When SrH4O2BrCl (Cm) is calculated with r2SCAN meta-GGA, the modulus of rigidity (Hill average) is 4.70 GPa, the E_VRH is 12.64 GPa, the highest zone-center phonon frequency of the computed cell is 3629 cm⁻¹, the νH is 0.344, the longitudinal wave velocity of the polycrystalline aggregate is 2.852 km s⁻¹ and the transverse acoustic velocity vT in polycrystalline form is 1.389 km s⁻¹.
We ran HSE06 hybrid DFT on CsRbSr₂Bi₂ (#99) and found that its average volume per atom is 50 Å^3/atom.
We ran GFN1-xTB (tight binding) on In₄NP₃ (#160) ((0001) plane strained biaxially by +1%) and found that its average volume per atom is 25 Å^3/atom.
When LiCaBi (#186) is calculated with HLE16, the calculated direct band gap is 1.810 eV.
When 4H-carborundum ((0001) plane strained biaxially by -2.4%) is calculated with EDIP (force field), the ΔE vs. the undeformed cell is 19.72 meV per atom and the avg. in-plane stress (+ = tension) is -13.07 GPa.
When BaAl2GaSi (I4mm) is calculated with DFT (PBEsol), the DOS within ~0.2 eV of EF is 0.457 states/eV per atom.
When Li₂MgBr₄ (#65) is calculated with DFT (PBEsol), the formation energy from the elements is -1.7 eV/atom.
We ran r²SCAN+D3(BJ) on BaBi₂S₂O₄ (#5) (remark: doubtful: it includes the strain energy of another functional's geometry) and found that its formation energy from the elements is -1.2 eV/atom.
When Sr₃Ag₂Mg₂P₄ (#164) ((10-10) plane strained biaxially by -1%) is calculated with DFT (PBEsol), the average volume per atom is 22 Å^3/atom.
When CuTiGe (#139) is calculated with DFT (PBEsol), the calculated electronic band gap is 0.0 eV.
In the lab, Mn2CoAl (F-43m) shows a = 5.798 Å (polycrystal, powder X-ray diffraction). When Mn₂CoAl (#216) is calculated with r2SCAN meta-GGA (remark: doubtful: the run may have ended in a false, metastable or unconverged electronic or spin state), the cell length a is 5.906 Å, the calculated density is 6.311 g/cm³, the mean nearest-neighbour (NN) spacing is 2.558 Å, the minimum first-shell coordination distance d_min of Mn is 2.558 Å and the longest Mn bond length in the first coordination shell is 2.558 Å.
We ran r2SCAN meta-GGA on Nb₆RuSn (#200) and found that its calculated density is 9.076 g/cm³, its mean nearest-neighbour (NN) spacing is 2.619 Å, its cell length a is 5.220 Å and its Ru-site bond length averaged over the 12 nearest neighbours is 2.898 Å.